First-principles data

r2SCAN run on Nb2WCN2 (P3m1), (11-20) surface, 7.4 Å film finished: electron work function = 4.28 eV
r2SCAN run on CoFe (Pm3̄m), (110) facet, 7.9 Å thick layer finished: electron work function = 4.95 eV
PBE run on AgNiAl (I4mm), (110) facet, 6.4 Å thick layer finished: density of states within about 0.2 eV of the Fermi energy = 0.405 states/eV per atom
PBEsol run on SnGe₂SiO₈ (Pmmn) finished: directionally averaged hole effective mass (harmonic mean) = 1.333 m₀
r2SCAN+D3(BJ) run on ZnPS₃ (C2/m), nanosheet, 2 layers thick finished: VBM depth below vacuum = 6.30 eV
PBE+D3(BJ) run on W₂S₃Te (Pmn2₁) finished: theoretical lowest direct band-gap energy E_dir = 1.165 eV
SevenNet-0 (machine-learned potential) run on B2 CoTi (Pm3̄m), (110) facet, 10.5 Å thick layer finished: E_surf = 1.41 J m-2
r2SCAN run on Al₂Ga₂P₃As (Cm) finished: cell volume per atom = 21.0 A^3/atom
r2SCAN run on β-gallium selenide (P6₃/mmc), nanosheet, 3 layers thick finished: VBM depth below vacuum = 5.59 eV [experimental value: GaSe (P-6m2): ionisation energy = 5.4 eV (ultraviolet photoemission in ultrahigh vacuum)]
rSCAN run on BN (F-43m), (110) surface, 12.7 Å film finished: VBM depth below vacuum = 6.98 eV
PBEsol run on WMoGeSi3 (Cm), As substituting for Ge, 25% As finished: lattice parameter a = 8.549 Å, b-axis lattice constant = 3.227 Å, length of lattice vector c = 6.461 Å, average distance from the dopant site to its 10 nearest neighbors = 2.662 Å, relative change in volume per atom = 0.245 %
PBEsol run on ferroelectric LiNbO3 (R3c), (11-20) surface, 10.3 Å film finished: VBM depth below vacuum = 6.99 eV
PBE run on CsVAs2Te7 (C2), (100) surface, 10.6 Å film finished: max. atomic spin moment ms = 1.220 μ_B
PBEsol run on BaSi2 (P4332) finished: heat of formation = -0.42 eV atom⁻¹ [experimental value: BaSi2 (Pnma): formation enthalpy = -36.6 kcal/mol (298 K)]
HSE06 run on CdHgSTe (R3m), point defect Cu(Cd), sublattice concentration 1/7 finished: max. atomic spin moment ms = 0.214 μ_B
PBE run on Si₇C (R3) finished: ΔH_mix from the Ia3̄ end members Si and C = 49.59 meV per atom